Computed values

Q: What does r2SCAN give for Fe5Ir4 (space group I4/mmm)?
A: The largest atomic moment is 3.33 μB, the magnetisation is 0.32 T, the size of the spin polarisation at Fermi level is 6 % and the lead of parallel spins over the best other order is -28 meV per magnetic atom.

Q: What does r2SCAN give for weberite-type Y3TaO7 (space group C2221)?
A: The shear modulus is 87 GPa and the Young's modulus is 218 GPa.

Q: What does vdW-DF3-opt2 give for HfBi (space group Cmcm)?
A: The formation energy is -0.21 eV per atom.

Task: estimate the Boltzmann equation in PBEsol result for Zr3AuS (space group Cmcm) (temperature: 300) (remark: without scattering by electrons; metallic, and in good metals electrons carry most of the heat; the lattice part leaves out scattering by electrons, so may be too high).
Answer: mean lattice thermal conductivity at 300 K by the Boltzmann equation in PBEsol 3.83 W/(m K), lattice thermal conductivity in its worst direction at 300 K by the Boltzmann equation in PBEsol 2.43 W/(m K) and ratio of the best direction's lattice thermal conductivity to the worst's at 300 K by the Boltzmann equation in PBEsol 2.10

Q: What does r2SCAN give for the (150) surface of LiMg2Ag2 (space group Cmcm)?
A: The surface energy is 0.93 J/m².

Task: estimate the r2SCAN result for the (001) facet of Hf6Sn2O (space group P4/mnc).
Answer: surface energy 1.53 J/m²

Q: What does r²SCAN+U give for Na2Ni3O5 (space group C2/m)?
A: The bulk modulus is 140 GPa.

Q: What does r²SCAN+rVV10 give for LiPrIn2 (space group Cmcm)?
A: The density is 6.38 g/cm³, the energy above competing phases is -8 meV/atom and the states at Fermi level is 0.27 per eV per atom.

Q: What does Meep, on PBEsol give for LaPtIn (space group P-62m) (gap: HSE06)?
A: The mask's difference in best focus between two pitches is 12.8 nm and the contrast of the mask's dense lines is 93.6 %.

Task: estimate the r²SCAN+rVV10 result for ErBi2O4I (space group P4/mmm).
Answer: volume 17.9 Å³ per atom
In the lab, it shows a volume of 18.07 Å³/atom (diffraction).

Q: What does HSE06 give for BiInTe (space group P21/m)?
A: The calculated band gap is 0.89 eV.

Task: estimate the r2SCAN result for SrIrIn5 (space group P4/mmm).
Answer: bulk modulus 63 GPa

Task: estimate the a photodiode's simulation (drift-diffusion, with HSE06's gap and AMSET on r²SCAN's bands) result for Ag2AlBS4 (space group I-4).
Answer: photodiode bandwidth 2.59 GHz, bandwidth-efficiency product 1.96 GHz, saturation current density 458.3 A/cm² and quantum efficiency at 355 nm 75 %

Task: estimate the r²SCAN+rVV10 result for SbAsTe3 (space group C2/m).
Answer: static dielectric constant 99.6

Q: What does r2SCAN give for Cs6RbS (space group C2/c)?
A: The shear modulus is 1 GPa and the Young's modulus is 2 GPa.

Task: estimate the r2SCAN result for the (112) facet of Mo3Si4 (space group I4/mmm).
Answer: surface energy 2.42 J/m²

Q: What does first-order quasi-harmonic phonons in HSE06 (with r²SCAN's k-mesh correction) give for NaNb3O8 (space group P21/c)?
A: The volume at 300 K with vibrations by HSE06 is 12.34 Å³ per atom and the share of the positive part of the expansion at 300 K that modes with a negative Grüneisen parameter cancel, by HSE06 is 1 %.
In experiments on NaNb3O8 (Pmmn), the volume is 14.05 Å³/atom (diffraction).

Q: What does r2SCAN give for SrCd2O3 (space group Immm)?
A: The density is 6.68 g/cm³, the energy above competing phases is 79 meV/atom and the cohesive energy is 3.82 eV/atom.

Q: What does r²SCAN with the coupling to phonons give for Sc3Zr5N8 (space group R-3m)?
A: The Sommerfeld coefficient γ in r2SCAN, with any correction for spin-orbit coupling is 16.34 mJ/(mol K²).

Q: What does r2SCAN give for YPb3 (space group Pm-3m)?
A: The shear modulus is 8 GPa and the Young's modulus is 23 GPa.

Task: estimate the AMSET without the carriers' screening of phonons (r²SCAN's bands fitted to HSE06's, with spin-orbit coupling) result for GaAlSb2 (space group R3m).
Answer: Seebeck coefficient with 10¹⁹ electrons per cm³ at 600 K by AMSET -289 μV/K, rate at which polar phonons scatter electrons in the pure crystal at 600 K 11.2 per ps and share of polar phonons in the pure crystal's scattering of electrons at 600 K 71 %

Task: estimate the r²SCAN, for the best-conducting or the mean polarisation result for Y5Sb3 (space group P63/mcm) (remark: above a zero of ε1 at 0.90 eV that is too damped to count).
Answer: energy of the lowest plasmon for the best-conducting or the mean polarisation 14.80 eV

Task: estimate the the spin-polarised Bethe-Salpeter equation (on G0W0's levels from HSE06) result for InCr(BO3)2 (space group R-3).
Answer: energy of the lowest d-d exciton by the Bethe-Salpeter equation 1.99 eV

Task: estimate the HSE06 result for CuCdAlTe3 (space group Cm).
Answer: calculated band gap 1.46 eV

Q: What does the Boltzmann equation for a metal (r²SCAN, scaled by Ziman's formula, with PBEsol's spin-orbit correction) give for Sc3MgAu4 (space group R-3m)?
A: The phonon-limited resistivity at 77 K by Ziman's formula in r2SCAN, with any correction for spin-orbit coupling is 10.65 μΩ cm.

Q: What does strained cells' stresses (r²SCAN+rVV10) give for Ga4SbAs3 (space group P-43m)?
A: The longitudinal modulus, as AMSET was given it is 127 GPa.

Q: What does r2SCAN give for the (111) surface of MnSn2 (space group I4/mcm)?
A: The work function is 4.15 eV.

Q: What does r²SCAN+U give for CaNdCoO4 (space group I4mm)?
A: The volume is 11.8 Å³ per atom.

Task: estimate the r2SCAN result for YPtGe (space group Pnma).
Answer: width of the hyperbolic range of photon energy 0.00 eV, chroma C* 5, lightness L* 71, redness a* -1, yellowness b* 5 and least plasma energy over polarisations 3.62 eV

Q: What does r²SCAN's bands fitted to HSE06's (with spin-orbit coupling) give for Mg2HgSe3 (space group Cc)?
A: The band gap of the bands used, in HSE06 with spin-orbit coupling is 2.09 eV.

Task: estimate the r²SCAN+U result for melilite-type Ba2CuGe2O7 (remark: with a line 90% as strong at 697 cm⁻¹).
Answer: frequency of the strongest infrared line 308 cm⁻¹

Task: estimate the r²SCAN+rVV10 result for Sm4O4Se3 (space group Amm2).
Answer: shear modulus 34 GPa and Young's modulus 90 GPa